YPd3S4 (Pm-3n): calculated and measured properties

Lattice constant a. In the lab it is 6.635 Å (cubic NaPt3O4 type, powder, diffraction). Calculations give 6.672 Å with DFT (r2SCAN).